Calculated properties

CHGNet 0.3.0 (machine-learned potential) run on Na2GeN2 (space group I4/mmm), -0.75% biaxial strain in the (100) plane (remark: without LO-TO splitting) finished: maximum zone-center phonon frequency (no LO-TO splitting) = 860 cm⁻¹
GAM run on orthorhombic perovskite YInO₃ finished: electron effective mass = 0.39 m₀
MS-PBEl run on trigonal BaBiAsO₆ (space group P312, No. 149) finished: electron effective mass = 0.50 m₀
DFT-HSE06 run on hexagonal Nb₃Co₂Ga₃ (space group P6̄2m, No. 189) finished: density of states within about 0.2 eV of the Fermi energy = 0.263 states/eV per atom, spin polarization near EF = 19.85 %, maximum spin magnetic moment on a single atom = 1.406 μB
DFT-HSE06 run on monoclinic La₃YO₈ (space group Cm, No. 8), at the lattice parameters of YLu₃O₈ (remark: without LO-TO splitting) finished: maximum zone-center phonon frequency (no LO-TO splitting) = 1148 cm⁻¹
DSH run on orthorhombic ZrO₂ (space group Pca2₁, No. 29), biaxially strained by -0.5% in the (010) plane finished: calculated lowest direct bandgap = 6.656 eV; vs measured: unstrained ZrO2 (monoclinic, P21/c): smallest direct gap = 5.3 eV (electron energy loss spectroscopy)
PET-OMAD-S (machine-learned potential) run on BaSb2O6 (space group P4/mmm), -2% biaxial strain in the (001) plane finished: lowest ω_opt(Γ) (< 0 if imaginary) = 107.8 cm⁻¹
CAM-B3LYP+SOC run on monoclinic K₂InBr₅ (space group C2, No. 5) finished: volume = 41.9 Å^3/atom